Formula  Symmetry  System  Functional  Remark  Result  lab value
SrCaZn2Te2O10  C2  -  DFT-r2SCAN  doubtful: the cell and its end members may not have kept one structure  mixing enthalpy with respect to C2/c CaZnTeO5 and C2/c SrZnTeO5 -0.480 meV per atom  -
ZnIn4P4S  R3m, #160  -  DFT-HSE06  without LO-TO splitting  maximum zone-center phonon frequency (no LO-TO splitting) 359 cm⁻¹  -
perovskite LaLuO3  -  -2% uniaxial strain along [100]  DFT-r2SCAN  -  average volume per atom 15 Å3/atom  -
Ti-Ta-Nb-Ir compound TiTaNbIr  F-43m, #216  -  WC  -  DOS within ~0.2 eV of E_F 0.747 states/eV per atom; mean Fermi velocity ⟨v_F⟩ 3.681 10⁵ m/s  -
palladium nickel silicide PdNiSi  P42/mmc, #131  -  DFT-PBEsol  -  DOS within ~0.2 eV of E_F 0.420 states/eV per atom; G_H 56.75 GPa; modulus of elasticity (Hill average) 154.3 GPa; C11 241.0 GPa; C12 162.8 GPa; C13 149.8 GPa  -
Nb3ReS8  R3m  -  HSE06+D3(BJ)  -  theoretical minimum direct band gap 0.517 eV; m_h* (harmonic average over directions) 0.155 m_e  -
Cu2HgBrCl2I  P1, #1  +0.8% biaxial strain in the (001) plane  GFN1-xTB (tight binding)  without LO-TO splitting  maximum zone-center phonon frequency (no LO-TO splitting) 242 cm⁻¹  -
OsSi4P4  P1, #1  +1.5% uniaxial strain along [010]  DFT-r2SCAN  without LO-TO splitting  maximum zone-center phonon frequency (no LO-TO splitting) 522 cm⁻¹  -
Hf2CuNi3Al2  P-4m2  -  DFT-r2SCAN  -  phonon resistivity ρ_ph perpendicular to c at T = 300 K 39.30 μΩ cm; c-axis ρ_e-ph at 300 K 38.94 μΩ cm; electron-phonon coupling constant λ 0.606; 300 K electron mean free path 3.414 nm  -
TaIr2Ga  I4/mmm  -  DFT-r2SCAN  -  enthalpy of formation -0.7 eV/atom  -
In4AsSb3  P-4m2, #115  -  DFT-r2SCAN  -  bulk modulus 46 GPa  -
Ir-Au compound Ir2Au  I4/mmm, #139  -  optB88-vdW  -  theoretical bandgap 0.0 eV  -
SnGeSb2S5  R3m  -  vdW-DF3-opt1  -  enthalpy of formation -0.4 eV/atom  -
W3Te5O  Cm, #8  -  DFT-r2SCAN  -  theoretical minimum direct band gap 0.995 eV  -
HfSeTe  P63mc  -  rVV10  -  lowest zone-centre optic mode frequency (negative when imaginary) 14.55 cm⁻¹  -
RbYSSe  R3m, #160  -  DFT (LDA)  -  electron band mass 0.48 m_e  -
Sc-Zr-Ga compound ScZr2Ga6  P6/mmm, #191  -  DFT-PBEsol  -  C33 106.3 GPa; C44 79.18 GPa; polycrystalline Poisson's ratio ν (Hill average) 0.258; polycrystalline P-wave velocity 5.229 km s⁻¹; transverse wave speed c_T in a polycrystalline solid 2.988 km s⁻¹; Debye temperature from elastic wave velocities 381.9 K  -
γ-InSe  -  +1.5% uniaxial strain along [1-100]  PET-OMAD-S+D3(BJ) (machine-learned potential)  -  average volume per atom 27 Å3/atom  -
Zn5SSe4  R3m, #160  +2.4% biaxial strain in the (11-20) plane  GW (G0W0@PBEsol)  -  theoretical minimum direct band gap 2.132 eV  ZnS0.2Se0.8 (P63mc): band gap 2.84 eV (nanostructure, UV-vis absorption edge)
Ta-Mo-W compound TaMoW6  Cmmm, #65  -  DFT-r2SCAN  -  electron-phonon resistivity at 300 K 5 μΩ cm  -
SrO  Pm-3m  -  RPA@r²SCAN  -  relative energy (rocksalt phase = 0) 385.3 meV per atom  -
Hf3NbC2N2  P4mm, #99  -  DFT-PBEsol  -  average volume per atom 12 Å3/atom  -
CdZn3SeS3  Amm2, #38  -  DFT-PBEsol  -  m_h* (harmonic average over directions) 0.325 m_e; G_H 26.93 GPa; modulus of elasticity (Hill average) 71.46 GPa; maximum zone-centre phonon frequency ω_max of the modelled cell 310.8 cm⁻¹; polycrystalline Poisson's ratio ν (Hill average) 0.327; polycrystalline P-wave velocity 4.712 km s⁻¹  -
Li-Ba-Ca-Bi compound Li2BaCaBi2  P-3m1, #164  -  AM05  -  enthalpy of formation -0.8 eV/atom  -
orthorhombic CuGeO3  -  -1% biaxial strain in the (001) plane  PBEsol+DMFT  not the ground state  largest paramagnetic-state d-shell local moment at long times 0.859 μ_B; largest instantaneous d-shell magnetic moment 0.939 μ_B  -
magnesium yttrium oxide MgY3O  Pmmm, #47  -  rVV10  -  DOS within ~0.2 eV of E_F 0.830 states/eV per atom  -
cadmium platinum oxide Cd2PtO4  Pbam, #55  -  DFT-PBEsol  -  enthalpy of formation -0.9 eV/atom  -
Sn4Se3Te  R-3m, #166  +0.75% biaxial strain in the (0001) plane  DFT-PBEsol  -  lattice constant a 4.301 angstrom; lattice parameter c 41.28 angstrom; theoretical density 6.323 g cm⁻³; average nearest-neighbour interatomic distance 3.004 angstrom; shortest Se–neighbor distance in the first coordination shell 2.985 angstrom; maximum first-shell Se–neighbour separation r_max 2.990 angstrom  -
Hf2PtS4Se2  P3m1, #156  -  r²SCAN+rVV10  -  theoretical bandgap 0.7 eV  -
barium lanthanum zirconium oxide BaLaZr2O5  P4/mmm, #123  -  MS1  doubtful: it includes the strain energy of another functional's geometry  enthalpy of formation -3.1 eV/atom  -
Ni3Sn2Pb  R32  -  PET-OMat-S (machine-learned potential)  -  enthalpy of formation -0.1 eV/atom  -
titanium tantalum silicide Ti3Ta3Si4  Amm2, #38  -  GAM  -  DOS within ~0.2 eV of E_F 0.326 states/eV per atom  -